## rock salt tantalum monocarbide [Fm-3m]
CHGNet 0.3.0 (machine-learned potential) results
remark: without LO-TO splitting
highest optical phonon frequency at Γ: 235 cm-1

## PbGeAs2 [R3m]
PBE+D3(BJ) results
density: 5.946 g/cm3
mean distance to the closest neighbouring atom: 2.528 angstrom
lattice parameter a: 3.978 angstrom
cell length c: 26.27 angstrom
average distance from the Ge site to its 4 nearest neighbors: 2.506 angstrom

## ScIn2GaO6 [R3]
GGA-PBE results
electron band mass: 0.27 m₀

## ZrMo5N6 [C2/m], +3% biaxial strain parallel to (010), zero out-of-plane strain
GGA-PBEsol results
computed band gap: 0.00 eV

## CrReO6 [P4mm]
GGA-PBEsol results
density: 5.468 g/cm3
mean distance to the closest neighbouring atom: 1.746 angstrom
lattice parameter a: 5.129 angstrom
cell length c: 3.858 angstrom
average distance from the Re site to its 5 nearest neighbors: 1.841 angstrom

## InAg3O2 [Cmme], under an applied pressure of 8 GPa
PET-OMat-S (machine-learned potential) results
mean atomic volume: 16.2 Å³ per atom

## MoZrCN [P4/mmm]
GGA-PBEsol results
mean atomic volume: 11.0 Å³ per atom

## MgPbO2 [P4mm]
LDA+U results
electron band mass: 0.56 m₀

## HfZr3S8 [P-42m]
GGA-PBE results
lattice parameter a: 6.274 angstrom
cell length c: 6.285 angstrom
density: 4.757 g/cm3
mean distance to the closest neighbouring atom: 2.544 angstrom
minimum first-shell coordination distance d_min of S: 2.459 angstrom
longest S–neighbour distance in the first coordination sphere: 2.618 angstrom

## trigonal Se [P3121], +1% biaxial strain in the (0001) plane
rVV10 results
electron band mass: 0.14 m₀

## Na2CoHfO4 [C2/m]
PET-OMat-S (machine-learned potential) results
mean atomic volume: 11.8 Å³ per atom

## Sr2MoCrO6 [P4/mmm], biaxial ε∥ = +1%, (001) plane
GGA-PBE results
remark: not the ground state
N(E) within ~0.2 eV of EF: 0.333 states/eV per atom
spin polarization near the Fermi level: 19.51 %
largest atomic spin magnetic moment: 2.265 Bohr magnetons

## BiLuO3 [P3m1]
PBE+D3 results
electron band mass: 0.34 m₀

## Hf3Ge2 [P4/mbm]
GGA-PBE results
mean atomic volume: 19.1 Å³ per atom

## Ba3Ti2SnO9 [Cmmm], uniaxial strain ε = +1.2% along [100]
optB88-vdW results
computed direct gap Eg,dir: 2.383 eV

## NbWS2Se2 [P3m1]
PBE+D3(BJ) results
N(E) within ~0.2 eV of EF: 0.462 states/eV per atom

## In2O3 [R3m]
r²SCAN results
lowest optical-branch frequency at the BZ center (negative for an imaginary mode): 93.84 cm-1

## elpasolite cesium sodium yttrium chloride
GGA-PBEsol results
remark: without LO-TO splitting
highest optical phonon frequency at Γ: 286 cm-1
experimental value: highest zone-centre phonon 285 cm⁻¹ (Raman spectroscopy)

## cesium iodide [Fm-3m], biaxial ε∥ = +1.5%, (001) plane
r²SCAN results
hole eff. mass (directional harmonic avg.): 1.400 m₀
E(ε) − E(0): 1.817 meV per atom
half-trace of the in-plane stress tensor (compression negative): 0.346 GPa

## YLuO3 [R32]
MACE-MPA-0+D3(BJ) (machine-learned potential) results
mean atomic volume: 14.0 Å³ per atom

## Pd3Al7 [Im-3m]
r²SCAN results
density: 5.092 g/cm3
mean distance to the closest neighbouring atom: 2.554 angstrom
lattice parameter a: 8.719 angstrom
mean first-shell distance ⟨R⟩ for the Al site: 2.648 angstrom

## rock-salt PbTe [Fm-3m]
MACE-MPA-0 (machine-learned potential) results
E_f: -0.43 eV per atom
experimental value: formation enthalpy -69.1 kJ/mol

## α-PbO2-type titania, uniaxial strain ε = +0.5% along [001]
LDA results
mean atomic volume: 9.9 Å³ per atom
experimental value: unstrained TiO2 (P42/mnm): volume 10.39 Å³/atom (diffraction)

## KLaZr2O6 [I-42m], biaxial ε∥ = +4.5%, (100) plane
GGA-PBEsol results
mean atomic volume: 14.3 Å³ per atom

## In8As5Sb3 [Pm], +1.5% biaxial strain in the (100) plane
GGA-PBE results
E(ε) − E(0): 3.759 meV per atom
half-trace of the in-plane stress tensor (compression negative): 1.215 GPa

## ScB2AlN4 [P-42m]
GGA-PBE results
single-crystal elastic constant C13: 155.2 GPa
single-crystal elastic constant C33: 436.0 GPa
single-crystal elastic constant C44: 48.70 GPa
polycrystalline Poisson's ratio ν (Hill average): 0.350
longitudinal sound velocity vl (polycrystalline): 9.682 km s⁻¹
polycrystalline transverse sound velocity: 4.653 km s⁻¹

## titanium monoboride [Pnma], biaxial ε∥ = +2%, (001) plane
GGA-PBEsol results
mean atomic volume: 10.7 Å³ per atom
experimental value: unstrained TiB (Pnma): volume 10.67 Å³/atom (diffraction)

## YInSc2O6 [R32], under an applied pressure of 16 GPa
PBEsol0 results
computed band gap: 4.62 eV

## alpha-quartz silicon dioxide, biaxial ε∥ = -2.4%, (0001) plane
GGA-PBEsol results
lowest optical-branch frequency at the BZ center (negative for an imaginary mode): 130.7 cm-1
average ε∞: 2.545
long-wavelength refractive index n∞ averaged over polarisation directions: 1.595
refractive index difference ne − no: 0.019
experimental value: unstrained SiO2 (quartz, P3121): refractive index 1.553 (at 589.3 nm, 293 K), size of the birefringence 0.009 (amethyst quartz); unstrained SiO2 (α-quartz, P3121): electronic permittivity 2.4

## ScIrSb [P-62m]
LDA results
E_f: -0.79 eV per atom

## SiSn [R-3m], biaxial ε∥ = +1%, (11-20) plane
GGA-PBE results
mean atomic volume: 28.5 Å³ per atom

## ZnGeO2 [P4/nmm]
LDA results
computed band gap: 1.08 eV